compound, symmetry, system, experimental value, theory, remark, average volume per atom [Å³ per atom]
NaCuH2Se2, Pccm, -, -, DFT (r2SCAN), doubtful: it relaxed to a cell whose proportions differ from the given one's by over 8%, 18.8
wurtzite AlAs, P63mc, -, AlAs (F-43m): volume 22.67 Å³/atom (diffraction), DFT (PBE), -, 23.6
In6Se, R-3m, -, -, DFT (r2SCAN), -, 33.9
Ta6ZrC7, R-3m, -, -, PET-OMAD-S (machine-learned potential), -, 11.2
Ag2Pt3Ru5, Cmmm, -1.5% [100] uniaxial strain, -, CHGNet 0.3.0 (machine-learned potential), -, 15.3
RuCoSi, Pm, -, -, r2SCAN+rVV10, -, 11.8
Sn4Ge3C, P-43m, +2.4% [111] uniaxial strain, -, DFT (PBEsol), -, 25.2
collapsed tetragonal Fe2CaAs2, -, -2.4% biaxial strain parallel to (110), -, TPSS, -, 15.6
SnMgO2, P2_1/m, -, -, DFT (PBEsol), -, 15.9
cubic TiBaO3, -, -3% biaxial strain parallel to (001), unstrained TiBaO3 (Pm-3m): volume 12.89 Å³/atom (diffraction), DFT (PBEsol), -, 12.1
Ge3N4, I-43d, -, -, DFT (PBEsol), -, 11.4
Cd3Mo, Pm-3m, -, -, PET-OMat-S (machine-learned potential), -, 19.1
Zn4Ta2O9, P-3c1, -0.5% biaxial strain in the (0001) plane, -, DFT (LDA), -, 10.5
Zn3K2P2Br2, Ima2, -, -, DFT (PBE), -, 28.7
SnCd2GeO6, R3, -, -, DFT (PBEsol), -, 11.3
Ta2S5, Pbam, -, -, DFT (LDA), -, 23.7